{"compound": "rock-salt scandium phosphide", "method": "DFT-LDA", "atomic volume [Å3/atom]": 17.6, "measured": "volume = 18.74 Å³/atom (diffraction)"}
{"compound": "Pd3Si", "space_group": "Pm-3m", "method": "DFT (PBEsol)", "density of states within about 0.2 eV of the Fermi energy [states/eV per atom]": 0.290, "average electron speed at the Fermi level [10⁵ m/s]": 2.361, "VRH shear modulus G [GPa]": 74.36, "VRH Young's modulus [GPa]": 199.4, "elastic stiffness constant C11 [GPa]": 278.4, "elastic stiffness constant C12 [GPa]": 174.1}
{"compound": "Ni6PdIr2Mn3", "space_group": "Pmm2, no. 25", "method": "PET-OMat-S (machine-learned potential)", "frequency of the lowest Γ-point optical mode (negative values denote imaginary frequencies) [1/cm]": 87.64}
{"compound": "C14H24Sn2", "space_group": "C2/m, no. 12", "system": "in the unit cell of C14H24Ge2", "method": "r²SCAN+D3(BJ)", "remark": "doubtful", "harmonic average of the effective mass of holes over crystal directions [m₀]": 2.216}
{"compound": "CuNi", "space_group": "Pm-3m, no. 221", "system": "in the unit cell of IrCu", "method": "HSEsol", "magnetic moment per atom [μB/atom]": 0.38}
{"compound": "AlCu4Ni2", "space_group": "R3m, no. 160", "system": "under biaxial strain of -2.4% in the (0001) plane", "method": "HSE03", "computed bandgap energy [eV]": 0.00}
{"compound": "SnZnAsP", "space_group": "I212121, no. 24", "system": "[100] axis strained uniaxially by +2.4%", "method": "M06-SX", "computed bandgap energy [eV]": 1.21}
{"compound": "Pt2Co4Pd", "space_group": "R3m", "system": "on the lattice of Fe2Co4Pd", "method": "DFT (PBEsol)", "mean NN distance [Å]": 2.437, "mean bond length between the Pt site and its 12 nearest neighbours [Å]": 2.600}